PbPt2O3 in Cmmm by MACE-MPA-0 (machine-learned potential) (remark: without LO-TO splitting) -> ω_max(Γ) 602 cm⁻¹
Li2CrSe2 in P-4m2 by r²SCAN -> lowest q = 0 optical phonon frequency ν_opt (minus sign if imaginary) 100.4 cm⁻¹
Sc3InN4 in C2/m, +1% biaxial strain in the (001) plane by PBEsol -> volume per atom 11.7 Å³/atom
Ga6P2As3Sb in P3m1 by PET-OMat-S (machine-learned potential) -> volume per atom 19.6 Å³/atom
HfSi2O6 in C222 by vdW-DF-cx -> volume per atom 17.0 Å³/atom
HfSTe, two-dimensional crystal, on the lattice of MoSTe by r²SCAN -> density of states within about 0.2 eV of the Fermi energy 1.009 states/eV per atom
NiAl2 in P-3m1, -2.4% uniaxial strain along [0001] by r²SCAN (remark: doubtful) -> average electron speed at the Fermi level 6.299 10⁵ m/s
GaAl2N3 in P3m1, P3m1 order with 33% unlike pairs by PBEsol+D3(BJ) -> calculated minimum direct energy gap 3.177 eV [measured: GaAl2N3 (alloy, P63mc): band gap = 4.87 eV (film, optical transmittance and reflectance)]
Co2Pt2GeSi3 in Pm by PBEsol -> average distance from the Pt site to its 10 nearest neighbors 2.633 angstrom
ordered CdS0.5Se0.5 in R3m, +1.5% biaxial strain in the (0001) plane by vdW-DF -> harmonic mean of the directional hole effective masses 0.241 m₀, E_strain 3.085 meV/atom, ⟨σ_∥⟩ (tension positive) 1.096 GPa
InTaCl8 in P2 by HSE03 -> calculated energy gap 3.53 eV
HfNb3O8 in C2/m by SCAN (remark: doubtful: it includes the strain energy of another functional's geometry) -> enthalpy of formation -2.91 eV/atom
Ba4Zr2SnPbO12 in I4/mmm, +3.38% shear strain between [110] and [001] by PBEsol -> average nearest-neighbour interatomic distance 2.240 angstrom, shortest Ba nearest-neighbour distance 2.900 angstrom, distance from Ba to its farthest first-shell neighbor 3.012 angstrom
Sr2NbTiO6 in P4/mmm, +1.6% uniaxial strain along [001], other dimensions held by PBE -> average nearest-neighbour interatomic distance 2.160 angstrom, shortest O nearest-neighbour distance 2.002 angstrom, distance from O to its farthest first-shell neighbor 2.039 angstrom
Li in Fm-3m by PBE -> second-order elastic constant C44 11.32 GPa, polycrystalline Poisson's ratio ν (Hill average) 0.322 [measured: Li (bcc, Im-3m): Poisson's ratio = 0.36 (298 K)]
W3MoS4Se4 in Pmm2, +2% biaxial strain in the (010) plane by HSE06@PBE -> calculated energy gap 0.92 eV
AsBi3 in Cm by HSE03 -> calculated energy gap 0.00 eV
NaLiMn3O6 in C2, +3% uniaxial strain along [100] by CHGNet 0.3.0 (machine-learned potential) -> E_strain 3.897 meV/atom, stress along the uniaxial loading direction (positive for tension) 3.776 GPa
ordered In0.25Al0.75P in R3m by GFN1-xTB (tight binding) -> volume per atom 22.7 Å³/atom
ZnSnO3 in Ibam by MACE-MPA-0 (machine-learned potential) -> volume per atom 18.2 Å³/atom
ordered Cd0.5Zn0.5Te in P-4m2, +2.4% biaxial strain in the (110) plane, other dimensions held by PBE -> calculated minimum direct energy gap 0.705 eV
Ag2CuSn in P3m1 by PBEsol -> volume per atom 17.5 Å³/atom
CdAs in Pbca, +1.6% biaxial strain in the (001) plane, other dimensions held by PW91 (remark: doubtful: the gap is so narrow that the bands may be crossed or inverted) -> calculated minimum direct energy gap 0.308 eV
AgH4AsO4 in P2/m by MACE-MPA-0+D3(BJ) (machine-learned potential) -> lowest q = 0 optical phonon frequency ν_opt (minus sign if imaginary) -271.5 cm⁻¹
CoNi3Ge2Si2 in P4mm by SevenNet-0 (machine-learned potential) -> enthalpy of formation -0.32 eV/atom
ScBN2 in P3m1 by rev-vdW-DF2 (remark: doubtful) -> electron effective mass 0.93 m₀
PdCuSn2 in Pnnm by MACE-MPA-0 (machine-learned potential) -> bulk elastic modulus 84 GPa
Cd3ZnS4 in P3m1, on the lattice of Cd3ZnSe4 by rev-vdW-DF2 (remark: without LO-TO splitting) -> ω_max(Γ) 270 cm⁻¹
Ga3NPAs in P3m1 by TPSS (remark: doubtful: it includes the strain energy of another functional's geometry) -> enthalpy of formation -0.17 eV/atom
Na4SiCS6 in C2 by optB88-vdW -> electron effective mass 0.90 m₀
In8SeS4Te3 in Cmm2 by PBEsol -> volume per atom 27.1 Å³/atom
Ti2PdZn in P4/mmm by SCAN (remark: doubtful: it includes the strain energy of another functional's geometry) -> enthalpy of formation -0.42 eV/atom